| Formula | Space group | Case | Functional | Remark | Calculated band gap Eg [eV] | experiment |
|---|---|---|---|---|---|---|
| Sr2CaO3 | P-3m1 | - | M05 | - | 6.1 | - |
| HfAuAl | P-6m2 | - | HSE12s | - | 0.0 | - |
| KBa2SbO5 | Immm | - | r2SCAN+rVV10 | - | 3.3 | - |
| AuAlTe2 | I-42d | - | DD-r2SCANH | - | 1.2 | - |
| In4NP2As | R3m | 4 GPa | HSE06 | - | 0.0 | - |
| NiZrF6 | Fm-3m | biaxial ε∥ = +0.75%, (001) plane | HSE06 | - | 6.3 | - |
| Pb5SSe3Te | I4mm | -2.25% strain along [001], no Poisson relaxation | HSE06 | - | 0.6 | - |
| SiP | R3m | - | rMGGAC | - | 0.8 | SiP (Cmc21): band gap 1.71 eV |
| In2Ga6Se7S | P3m1 | biaxial ε∥ = -0.5%, (0001) plane | HSE06+D3(BJ) | - | 1.7 | - |
| RbOsF6 | R-3 | on the lattice of KOsF6 | HSE06 | - | 3.6 | - |
| Ti4V | I4/m | - | HSE06 | - | 0.0 | - |
| In4P3As | P3m1 | uniaxially strained by +2.4% along [0001] | DD-RSH-CAM | - | 0.8 | - |
| chalcopyrite copper indium sulfide | - | biaxial ε∥ = +2%, (001) plane | GW (G0W0@HSE06) | - | 1.0 | unstrained CuInS2 (chalcopyrite, I-42d): band gap 1.53 eV |
| HfZr3GeSi | C2 | - | rev-vdW-DF2 | - | 0.0 | - |
| KNbO3 | P4mm | - | PBEsol | - | 1.6 | - |
| Li2O (lithium oxide) | Fm-3m | uniaxially strained by -1% along [001] | DD-RSH-CAM | doubtful: differences from other cells or methods may come from unequal k-meshes, smearings or other settings | 8.9 | unstrained Li2O (Fm-3m): band gap 8.0 eV (single crystal) |